First-principles data

compound, space group, system, experiment, functional, remark, result
tetragonal PbTiO3, P4mm, -, "a = 3.904, c = 4.151 Å (tetragonal)", DFT-PBEsol, doubtful, c-axis lattice parameter 4.190 angstrom
AlFeLa2O6, P4/mmm, -, -, WC, -, DOS near EF (about ±0.2 eV) 0.254 states/eV per atom; spin polarization P close to the Fermi level -57.38 %
hexagonal TaB2, -, -, "bulk modulus 336.3 GPa (AlB2-type hexagonal, powder, equation of state from high-pressure X-ray diffraction)", PET-OMat-S (machine-learned potential), -, K0 292 GPa
ordered Ge0.5Si0.5C, P3m1, -, -, DFT-PBEsol, without LO-TO splitting, highest phonon wavenumber at q = 0 (without LO–TO splitting) 851 cm^-1
InAl2As2Sb, Cm, -, -, MACE-MPA-0+D3(BJ) (machine-learned potential), -, K0 66 GPa
AlPtCoTi, P4mm, same cell size and shape as TiCoNiAl, -, DFT-PBEsol, -, DOS near EF (about ±0.2 eV) 1.029 states/eV per atom; average Fermi velocity 2.816 10⁵ m/s
rhombohedral BiAgSe2, R-3m, -, "BiAgSe2 (P-3m1): formation enthalpy -94.1 kJ/mol (298 K, EMF)", vdW-DF-cx, -, formation energy -0.27 eV atom⁻¹
BiSbTe3, -, sheet, -, DFT-PBEsol, -, cell parameter a 4.290 angstrom; avg. NN distance rNN 3.039 angstrom; vertical distance between the top and bottom atoms 7.431 angstrom; shortest Bi–neighbor distance in the first coordination shell 3.036 angstrom; largest Bi–ligand distance in the first coordination shell 3.224 angstrom
SnZnBr6, -, sheet, -, HSE06@PBE, -, electron affinity χ 4.71 eV
V2GdPbO5, P4/mmm, -, -, SCAN, -, DOS near EF (about ±0.2 eV) 0.503 states/eV per atom; spin polarization P close to the Fermi level 80.59 %; largest local magnetic moment (spin contribution) 6.843 μ_B
MnZnO3, R32, +1.5% biaxial strain in the (0001) plane, -, PET-OMat-S (machine-learned potential), -, atomic volume 10.4 Å³/atom
NiCdO2, R-3m, -, -, DFT (LDA), -, atomic volume 10.5 Å³/atom
plattnerite (PbO2), -, -, volume 13.87 Å³/atom (diffraction), PBEsol+D3(BJ), -, atomic volume 13.8 Å³/atom
ordered Mg0.4Zn0.6Se, R3m, -, -, MACE-MPA-0 (machine-learned potential), -, K0 52 GPa
AlGaAsSb, R3m, -, -, DFT-PBE, -, min. optical phonon freq. at Γ (imag. as negative) 52.80 cm^-1
GeSi2N4, Pm, ε_biax = -2.4% in the (100) plane, -, HSE06@PBE, -, theoretical lowest direct band-gap energy E_dir 5.098 eV